Calculated properties

In3Ga2P4As (I-4m2) by HSE06 => calculated widest band gap in the vicinity of the Fermi level 1.375 eV, calculated energy of the lowest unoccupied state relative to the highest occupied state 1.375 eV
GaAl5As6 (P-4m2), neutral Ga-on-Al antisite (site 2 of 3), 48-atom cell by r2SCAN => avg. 1NN radial relaxation around the defect (+ outward, − inward) 0.004 angstrom, largest host-atom relaxation distance 0.005 angstrom
La8SiBi5 (I-4), neutral He interstitial, 28-atom cell by PBEsol => density of states N(E) averaged over approximately EF ± 0.4 eV 0.841 states/eV per atom
In6NSb3As2 (#8) by PBEsol => density of states N(E) averaged over approximately EF ± 0.4 eV 0.142 states/eV per atom
Ti3MoN2 (#12), (110)-oriented surface, 11.3-Å-thick slab by HSE06 (remark: doubtful: it includes the strain energy of another functional's geometry) => surface energy 2.64 J/m²
CoGaSn (#216), substitutional zinc on the gallium site (ZnGa), substitution level 1/8 by PET-MAD-S 1.6 (machine-learned potential) => substitution energy 0.39 eV
Hf4Zr2S3 (#2) by AM05 => density of states N(E) averaged over approximately EF ± 0.4 eV 0.372 states/eV per atom
MgSc5Cu3Ni3 (#44) by HSE06 => formation energy -0.35 eV per atom
NiSi2P3 (#44), (100)-oriented surface, 3.5-Å-thick slab by r2SCAN => average nearest-neighbor distance ⟨dNN⟩ 2.214 angstrom, film thickness (nucleus to nucleus) 3.114 angstrom, shortest interatomic distance d_min 2.180 angstrom
Cu2InBS4 (#82), substitutional antimony on the sulfur site (SbS), substitution level 1/20 by AM05 => total spin moment ms of the cell 0.994 μB, highest spin moment of any atom 0.161 μB
CrHfCN (#156) by r2SCAN => cell parameter a 3.166 angstrom, lattice constant c 14.85 angstrom
RuPt2Al4 (#166) by PBEsol+DMFT => highest long-lived on-site d-electron moment in the paramagnetic (PM) phase 0.050 μB, maximum instantaneous local moment of a d shell 1.370 μB, quasiparticle mass enhancement 1.053
Pb2SeTe (#141), (101)-oriented surface, 11.2-Å-thick slab by TASK => ionization energy 4.55 eV
Mg2V2O7 (#12), (110)-oriented surface, 15.1-Å-thick slab by HSE06 => calculated energy gap 4.42 eV
Al7P5As2 (#8), substitutional indium on the aluminum site (InAl) (site 6 of 7), substitution level 1/21 by TASK => calculated widest band gap in the vicinity of the Fermi level 2.393 eV, calculated energy of the lowest unoccupied state relative to the highest occupied state 2.393 eV
PdPbF6 (R-3m) by PET-MAD-S 1.6 (machine-learned potential) => elastic stiffness constant C44 27.25 GPa, ν (Hill average) 0.352, longitudinal wave velocity of the polycrystalline aggregate 3.779 km s⁻¹, speed of sound (shear waves, polycrystal) 1.805 km s⁻¹, Debye temperature from elastic constants 254.1 K
TiNbWAl5 (#123) by r2SCAN+SOC => density of states N(E) averaged over approximately EF ± 0.4 eV 0.502 states/eV per atom
B-V2O5 (#15), substitutional nitrogen on the oxygen site (N_O) (site 1 of 3), with 10% nitrogen by r2SCAN+rVV10 (remark: doubtful: the cells may differ in a second way, such as a distortion that only some of them made, so their differences needn't come from the stated change) => calculated widest band gap in the vicinity of the Fermi level 0.600 eV, calculated energy of the lowest unoccupied state relative to the highest occupied state 0.600 eV; vs lab value: undoped V2O5 (orthorhombic layered (Pmmn)): optical gap 2.24 eV (optical transmission)
BaRhPdBi2 (#11) by LDA (remark: doubtful: it includes the strain energy of another functional's geometry) => formation energy -0.57 eV per atom
Tl2HgSnTe4 (#121) by HSE06 => calculated energy gap 0.79 eV
SrY2F8 (P4/mmm), neutral F interstitial, 33-atom cell, from the pure elements by HSE06 (remark: doubtful: it includes the strain energy of another functional's geometry) => E_f 1.19 eV
Ta3NbC (#12), (110)-oriented surface, 9.4-Å-thick slab by HSE12s => work function φ 3.45 eV
RbSrSb (#129) by PET-OMat-S+D3(BJ) (machine-learned potential) => volume per atom 44.2 A^3/atom
Cr2GaC (#166), (11-20)-oriented surface, 8.5-Å-thick slab by WC (remark: doubtful: it includes the strain energy of another functional's geometry) => surface energy 2.49 J/m²
Mg6In2N (P4/mmm), neutral N vacancy, 36-atom cell, from the pure elements by LDA (remark: doubtful: it includes the strain energy of another functional's geometry) => E_f 2.62 eV
CsSrBiBr6 (P312), (11-20) surface, 3.8 Å film by r2SCAN => conduction band minimum below the vacuum level 3.82 eV
HfZrTa2W4C8 (#2) by r2SCAN => density of states N(E) averaged over approximately EF ± 0.4 eV 0.231 states/eV per atom, E_mix (ref. HfTaW2C4 and ZrTaW2C4, both C2/m) 0.422 meV/atom
TaPt (#51), (110)-oriented surface, 9.5-Å-thick slab by r2SCAN+rVV10 => surface energy 2.91 J/m²
delta-WC by MS2 => calculated energy gap 0.00 eV; vs lab value: band gap 0 eV (a metal, no gap)
Ga2Al2AsSb3 (Cm), (010) surface, 8.5 Å film by rMS-RPBEl => conduction band minimum below the vacuum level 3.89 eV
Mg3PtAu2 (#123), (101)-oriented surface, 12.1-Å-thick slab by PBEsol => work function φ 3.86 eV
scheelite-type CaMoO4 (#88), substitutional rhodium on the calcium site (RhCa), substitution level 1/8 by HSE06 => substitution energy 7.70 eV